Simulation summary

r²SCAN predicts that BaZnSi (No. 194) (-1.2% equibiaxial strain in (101̄0)) has a lattice constant c of 9.720 Å, a density of 4.839 g/cm³, a mean distance to the nearest neighbour of 2.823 Å, a shortest distance from Si to its first shell of neighbours of 2.494 Å, a longest distance from Si to its first shell of neighbours of 2.525 Å and a strain normal to the (10-10) plane of 0.624 %. When unstrained BaZnSi (P63/mmc) is measured, a = 4.387, c = 9.683 Å (diffraction).

GGA-PBEsol predicts that FeCo₈ (No. 139) (+2% axial strain in the [100] direction) has a lattice constant c of 3.420 Å, a density of 9.206 g/cm³, a mean distance to the nearest neighbour of 2.429 Å, a shortest distance from Co to its first shell of neighbours of 2.415 Å, a longest distance from Co to its first shell of neighbours of 2.552 Å and a mean transverse strain of -0.596 %.

GGA-PBEsol predicts that MgAu₂SiSe₄ (No. 121) (remark: doubtful) has a lattice constant c of 11.48 Å.

r²SCAN predicts that ScCr4C4 (I4/m) (+0.5% uniaxial strain along [110]) has a lattice constant c of 3.066 Å, a density of 5.406 g/cm³, a mean distance to the nearest neighbour of 1.959 Å, a shortest distance from C to its first shell of neighbours of 1.888 Å, a longest distance from C to its first shell of neighbours of 1.951 Å and a mean transverse strain of -0.194 %.

r²SCAN predicts that tetragonal lanthanum vanadate (+1% axial strain in the [100] direction) has a lattice constant c of 6.534 Å, a density of 4.592 g/cm³, a mean distance to the nearest neighbour of 1.842 Å, a shortest distance from O to its first shell of neighbours of 1.716 Å, a longest distance from O to its first shell of neighbours of 1.718 Å and a mean transverse strain of -0.160 %. Measurements on unstrained LaVO4 (I41/amd) find a = 7.457, c = 6.548 Å (powder).

GGA-PBEsol gives Chevrel-phase UMo₆S₈ (+3% equibiaxial strain in (101̄0)) a lattice constant c of 11.66 Å, a density of 6.677 g/cm³, a mean distance to the nearest neighbour of 2.437 Å, a shortest distance from U to its first shell of neighbours of 2.805 Å, a longest distance from U to its first shell of neighbours of 2.996 Å and a strain normal to the (10-10) plane of -2.477 %. As measured, unstrained UMo6S8 (rhombohedral, R-3) has a = 9.05, c = 11.32 Å (hexagonal axes).

GGA-PBEsol gives LuMn₂Sn₂ (No. 139) (-4.5% equibiaxial strain in (100)) (remark: not the ground state) a lattice constant c of 11.12 Å, a density of 8.862 g/cm³, a mean distance to the nearest neighbour of 2.688 Å, a shortest distance from Sn to its first shell of neighbours of 2.544 Å, a longest distance from Sn to its first shell of neighbours of 2.689 Å and a strain normal to the (100) plane of 6.379 %.

r²SCAN gives NiAs-type scandium monotelluride (No. 194) (-1.5% equibiaxial strain in (101̄0)) a lattice constant c of 6.827 Å, a density of 5.645 g/cm³, a mean distance to the nearest neighbour of 2.934 Å, a shortest distance from Te to its first shell of neighbours of 2.934 Å, a longest distance from Te to its first shell of neighbours of 2.950 Å and a strain normal to the (10-10) plane of 1.603 %. As measured, unstrained ScTe (NiAs type, P63/mmc) has a = 4.122, c = 6.735 Å. As measured, unstrained ScTe (hexagonal, P63/mmc) has a density of 5.65 g/cm³ (298 K).